Simulation summary

EAM (force field) run on tetragonal Cu₂Ni₅PdPt₄ (space group I4mm) finished: transverse speed of sound in a polycrystal = 1.924 km/s, elastic Debye temperature = 277.9 K
HSE06 run on tetragonal CaRhSb₂ (space group P4/nmm), (100) surface plane, slab thickness = 10.8 Å (remark: doubtful) finished: density of states within about 0.2 eV of the Fermi level = 0.287 states/eV per atom
r²SCAN run on orthorhombic Cu₄In (space group Imma) finished: density of states within about 0.2 eV of the Fermi level = 0.292 states/eV per atom
r²SCAN run on triclinic AgCo₈CuRu₆ (space group P1) finished: magnetic moment = 1.0 μB per atom
rVV10 run on tetragonal Ge₂Nb₂Ta (space group P4/mbm) finished: density of states within about 0.4 eV of the Fermi level = 0.554 states/eV per atom
HSE06 run on K2NaSbO4 (space group I-4), neutral Sb vacancy, 32-atom cell, from the pure elements (remark: doubtful: it includes the strain energy of another functional's geometry) finished: formation energy = 12.3 eV
DSH+SOC run on triclinic P₄RuSi₄ (space group P1), Sn on the Si site (site 2 of 4), 1 out of 16 finished: calculated widest gap near the Fermi level = 2.080 eV, calculated gap between filled and empty levels = 2.080 eV; vs measured: undoped P4RuSi4 (P1): band gap 1.9 eV (powder, diffuse reflectance)
SOGGA run on monoclinic ordered CuTe₀.₅Se₁.₅ (space group Cc), S on the Se site (site 2 of 3), 1 out of 18 finished: calculated widest gap near the Fermi level = 0.326 eV, calculated gap between filled and empty levels = 0.326 eV
LDA run on monoclinic S₃Zr (space group P2₁/m), Ge on the S site (site 2 of 3), 1 out of 24 finished: calculated gap between filled and empty levels = 0.000 eV
r²SCAN run on rhombohedral O₆SbSr₂Tl (space group R-3), neutral Sr-site vacancy, supercell of 30 atoms finished: mean outward shift of the defect site's first shell of neighbours = 0.078 Å, largest shift of a host atom = 0.207 Å
HSE06 run on LiSn3BiTe5 (space group R3m), (11-20) surface, 4.4 Å film finished: surface energy = 0.1 J/m²
HSE06 run on tetragonal ordered Lu₂Sn₀.₅Ge₀.₅Te (space group I-4) finished: density = 6.240 g/cm³, mean distance to the nearest neighbour = 2.822 Å, lattice constant a = 6.664 Å, lattice constant c = 13.74 Å, mean distance from Ge to its 4 nearest neighbours = 2.723 Å, mean distance from Sn to its 4 nearest neighbours = 2.906 Å
PBEsol run on monoclinic FeNi₆Pd₂ (space group C2/m) finished: volume = 12 Å³ per atom
r²SCAN+rVV10+SOC run on CaY3Zr2N6 (space group C2/m), (100) surface, 14.2 Å film (remark: doubtful: it includes the strain energy of another functional's geometry) finished: surface energy = 1.5 J/m²
r²SCAN run on Rh2NiSn (space group Fm-3m), (110) surface, 6.5 Å film finished: work function = 4.5 eV
MACE-MPA-0+D3(BJ) (machine-learned potential) run on rhombohedral Li₅NaO₆ (space group R32) (remark: doubtful: the cell and its end members may not have kept one structure) finished: energy of mixing from LiO and NaO in the P-6m2 structure = 54.42 meV/atom
PBEsol run on AuPt₂Sn₄, (0001) slab, approximately 9 Å thick, indexed in the unit cell of the ordered structure finished: density of states within about 0.2 eV of the Fermi level = 0.614 states/eV per atom
PBEsol run on CuIn₄Ni, (101) slab, ~7 Å slab cut parallel to the {111} planes of the cubic parent structure finished: calculated band gap = 0.0 eV
PBEsol run on Nb2WMo4 (space group Fmm2), Ta substituting for Nb (next to 2 Mo, 4 Nb and 2 W), 12.5% Ta finished: density of states within about 0.4 eV of the Fermi level = 0.589 states/eV per atom
PBEsol run on orthorhombic Fe₄Ni₃Rh (space group Pmma) finished: density of states within about 0.4 eV of the Fermi level = 1.141 states/eV per atom, spin polarisation near the Fermi level = -8.76 %, largest spin moment on one atom = 2.588 μB
TM run on orthorhombic InNY₂ (space group Cmcm), (001) surface plane, slab thickness = 4.8 Å finished: density of states within about 0.2 eV of the Fermi level = 0.611 states/eV per atom
PBEsol run on RuPdSi4 (space group R-3m), Al substituting for Si (4-fold site), 25% Al finished: density of states within about 0.4 eV of the Fermi level = 0.487 states/eV per atom
PET-OMat-S (machine-learned potential) run on Ti3InAl4N8 (space group P3m1) finished: shear modulus (Hill average) = 76.60 GPa, Young's modulus (Hill average) = 199.6 GPa, elastic constant C11 = 274.9 GPa, elastic constant C12 = 111.9 GPa, elastic constant C13 = 109.9 GPa, elastic constant C33 = 306.5 GPa
HSEsol run on hexagonal AuBi (space group P6₃/mmc) finished: volume = 25 Å³ per atom
r²SCAN run on hexagonal Pt₆VW (space group P-6m2) finished: density of states within about 0.4 eV of the Fermi level = 0.776 states/eV per atom
vdW-DF-cx run on Ba3Zn4Si4 (space group C2/m) finished: density of states within about 0.4 eV of the Fermi level = 0.334 states/eV per atom
SevenNet-l3i5 (machine-learned potential) run on zinc-blende BP (space group F-43m), Cl substituting for P, 1 in 27 finished: substitution energy = 2.0 eV
LDA run on tetragonal NbPdTi₂ (space group P4/mmm) finished: density of states within about 0.2 eV of the Fermi level = 0.876 states/eV per atom, mean Fermi velocity = 3.587 10⁵ m/s
r²SCAN+D3(BJ) run on orthorhombic ordered Sc₀.₆₂₅In₀.₃₇₅N (space group Pmmm), neutral N-site vacancy (site 1 of 4), supercell of 32 atoms finished: calculated widest gap near the Fermi level = 0.720 eV, calculated gap between filled and empty levels = 0.000 eV
HSE06+D3(BJ) run on Sr2TeBr2 (space group R-3m), neutral Te-on-Br antisite, 35-atom cell, from the pure elements (remark: doubtful: it includes the strain energy of another functional's geometry) finished: formation energy = 3.2 eV
HSE06 run on tetragonal CaLa₄Mg₅ (space group P4/mmm) finished: density of states within about 0.2 eV of the Fermi level = 0.782 states/eV per atom
r²SCAN run on Mg2TiAu3 (space group P4/mmm), (101) surface, 12.0 Å film finished: mean distance to the nearest neighbour = 2.773 Å, distance between the film's outermost nuclei = 11.25 Å, shortest distance between two atoms = 2.711 Å